DFT results

According to r²SCAN, tetragonal Ti2Sr7O11 in I4/mmm, No. 139 has a volume of 15 Å³ per atom.

According to r2SCAN+U fit to orders, cubic NiO in Fm-3m, No. 225 (transition: Néel) has a Curie-Weiss temperature by the fit to orders of -412 K, a magnon bandwidth by the fit to orders of 123 meV and a magnon speed by the fit to orders of 42.0 km/s. Experiment gives it a Curie-Weiss temperature of -1300 K (NaCl type) and a highest magnon energy of 117 meV (roughly, at 78 K, by inelastic neutron scattering, on a crystal with four domains).

According to GGA-PBE, rhombohedral Fe2Rb2O3F2 in R32, No. 155 has a net moment of 0.0 μB per atom.

At the r²SCAN level, cubic AlCr3C in Pm-3m, No. 221 shows an energy of formation of 0.0 eV per atom.

At the r²SCAN level, monoclinic WPbBaO5 in C2/m, No. 12 shows an energy of formation of -2.4 eV per atom.

According to HSE, monoclinic BaSi3P2S4 in C2/c, No. 15 has a computed least direct gap of 3.01 eV.

At the r²SCAN level, vysotskite (PdS) in P42/m, No. 84 shows a density of 6.61 g/cm³ and a cohesive energy of 3.99 eV/atom. In experiments on PdS (P42/m), the density is 6.6 g/cm³ (298 K) and the cohesive energy is 3.8 eV per atom.

According to r2SCAN+U, Ca2FeO4 in I4/mmm has an energy of formation of -2.5 eV per atom.

At the GW (G₀W₀@r2SCAN) level, hexagonal SnS in P63mc, No. 186 shows a computed band gap of 2.9 eV. When SnS (Pnma) is measured, the band gap is 1.01 eV (powder, diffuse reflectance spectroscopy).

At the r2SCAN+rVV10 level, orthorhombic Sb2O3 in Pnnm, No. 58 shows a density of 5.57 g/cm³ and a cohesive energy of 4.25 eV/atom. In experiments on Sb2O3 (phase not stated), the density is 5.75 g/cm³ (specific gravity of pigment) and the cohesive energy is 4.14 eV per atom (heats of formation).

At the r2SCAN+D4 level, monoclinic SeOBr2 in C2/c, No. 15 shows a computed least direct gap of 2.60 eV.

According to r2SCANh, monoclinic Lu3Ta2O10H in Pc, No. 7 has a computed band gap of 4.9 eV.

According to r2SCAN+U, triclinic Mo2FeMgO8 in P1, No. 1 has a volume of 13 Å³ per atom.

At the GGA-PBE level, famatinite-type Cu3SbSe4 shows a volume of 23 Å³ per atom. As measured, it has a volume of 22.59 Å³/atom (diffraction).

According to PBEsol against the same mixture, triclinic In2Ni7Si8O26 in P1, No. 1 (compare: mixture) has an energy in PBEsol above the mixture of its competing phases of 57 meV per atom.

At the r²SCAN level, orthorhombic AgCsO in Cmcm, No. 63 shows a volume of 30 Å³ per atom. Experimentally, AgCsO (I4/m) has a volume of 27.01 Å³/atom (diffraction).